DFT results

- scandium aluminate (ScAlO3) [Pmc21, #26]: DFT (r2SCAN) (remark: without LO-TO splitting) highest Γ-point phonon frequency 884 cm-1
- Ba2Tl2O5 [Ima2]: DFT-PBEsol (remark: without LO-TO splitting) highest Γ-point phonon frequency 554 cm-1
- Cs2TaSCl5 [I4mm, #107]: DFT (r2SCAN) (remark: without LO-TO splitting) highest Γ-point phonon frequency 471 cm-1
- brownmillerite Sr2In2O5 [Ima2, #46], under uniaxial strain of +1.6% in the [100] direction: DFT-PBEsol (remark: without LO-TO splitting) highest Γ-point phonon frequency 676 cm-1
- MgZrIrNi [F-43m, #216]: hybrid DFT (HSE06) (remark: without LO-TO splitting) highest Γ-point phonon frequency 302 cm-1
- VWCuPt [Pmmm, #47]: DFT-PBEsol (remark: without LO-TO splitting) highest Γ-point phonon frequency 243 cm-1
- W2CrSe4Te2 [P3m1], -3.6% uniaxial strain along [0001], other dimensions held: r2SCAN+rVV10 (remark: not the ground state; doubtful; without LO-TO splitting) highest Γ-point phonon frequency 352 cm-1
- MoPt5 [P-62m, #189]: PET-OMAD-S (machine-learned potential) (remark: without LO-TO splitting) highest Γ-point phonon frequency 192 cm-1
- TaZrCN [P63mc, #186]: MACE-MPA-0 (machine-learned potential) (remark: without LO-TO splitting) highest Γ-point phonon frequency 534 cm-1
- Ba4LiZn [P4/mmm, #123]: PET-OMat-S (machine-learned potential) (remark: without LO-TO splitting) highest Γ-point phonon frequency 212 cm-1
- In2ZnGeN4 [Pm], on the lattice of In2ZnSnN4: DFT (r2SCAN) (remark: without LO-TO splitting) highest Γ-point phonon frequency 646 cm-1
- 1T-vanadium disulfide [P-3m1, #164]: rVV10 (remark: without LO-TO splitting) highest Γ-point phonon frequency 397 cm-1; vs experimental value: highest zone-centre phonon = 390 cm⁻¹ (powder, 5 K, far-infrared absorption in a CsI pellet)
- SnGe3Si [Imm2]: DFT-PBEsol (remark: without LO-TO splitting) highest Γ-point phonon frequency 432 cm-1
- SrNb2Si2C [P4/mmm]: SOGGA11 (remark: without LO-TO splitting) highest Γ-point phonon frequency 559 cm-1
- thortveitite (scandium disilicate) [C2/m, #12]: DFT (r2SCAN) (remark: without LO-TO splitting) highest Γ-point phonon frequency 1160 cm-1
- Ga3InP3Sb [Amm2]: DFT (r2SCAN) (remark: without LO-TO splitting) highest Γ-point phonon frequency 350 cm-1
- Sr2CuO3 [Immm], +2% biaxial strain in the (010) plane, other dimensions held: PET-OMAD-S (machine-learned potential) (remark: without LO-TO splitting) highest Γ-point phonon frequency 521 cm-1
- Ba2OsO6 [P-3m1]: DFT-PBEsol (remark: without LO-TO splitting) highest Γ-point phonon frequency 794 cm-1
- YPdCu4 [R3m, #160]: DFT (r2SCAN) (remark: without LO-TO splitting) highest Γ-point phonon frequency 306 cm-1
- beta-tin, -1% isotropic strain within the (110) plane: hybrid DFT (HSE06) (remark: without LO-TO splitting) highest Γ-point phonon frequency 130 cm-1; vs experimental value: unstrained Sn (β-Sn, I41/amd): highest zone-centre phonon = 132.5 cm⁻¹ (Γ5 mode, neutron scattering)
- In3Ga2P2As3 [C2, #5], lattice fixed to that of In3Ga2P2Sb3: DFT-PBEsol (remark: without LO-TO splitting) highest Γ-point phonon frequency 281 cm-1
- MgCd2Zn2Se5 [Imm2, #44]: DFT-PBEsol (remark: without LO-TO splitting) highest Γ-point phonon frequency 316 cm-1
- Ba2MnO3 [Immm, #71]: DFT-PBEsol (remark: without LO-TO splitting) highest Γ-point phonon frequency 479 cm-1
- NbRhAg2 [P4/mmm, #123]: DFT-PBEsol (remark: without LO-TO splitting) highest Γ-point phonon frequency 221 cm-1
- Sr3Sc4O9 [R3]: MACE-MPA-0 (machine-learned potential) (remark: without LO-TO splitting) highest Γ-point phonon frequency 693 cm-1
- two-layer pseudowollastonite (calcium metasilicate), under uniaxial strain of -1.2% in the [001] direction: DFT-PBEsol (remark: without LO-TO splitting) highest Γ-point phonon frequency 1148 cm-1
- AgSbS2 [Pnma]: DFT-PBEsol (remark: without LO-TO splitting) highest Γ-point phonon frequency 327 cm-1
- TiMnRhGe [F-43m, #216], +1.6% isotropic strain within the (001) plane: DFT (r2SCAN) (remark: without LO-TO splitting) highest Γ-point phonon frequency 272 cm-1
- TiNiCuZn [F-43m]: PET-OMat-S (machine-learned potential) (remark: without LO-TO splitting) highest Γ-point phonon frequency 252 cm-1
- SrCaAu2Ga2 [P-3m1], -0.75% uniaxial strain along [1-100]: SevenNet-0 (machine-learned potential) (remark: without LO-TO splitting) highest Γ-point phonon frequency 177 cm-1
- CoNiAl2 [P4/mmm, #123], lattice fixed to that of CoNiZn2: hybrid DFT (HSE06) (remark: without LO-TO splitting) highest Γ-point phonon frequency 319 cm-1
- AlGaO2Cl2 [Pmm2, #25]: HSE06+D3 (remark: without LO-TO splitting) highest Γ-point phonon frequency 778 cm-1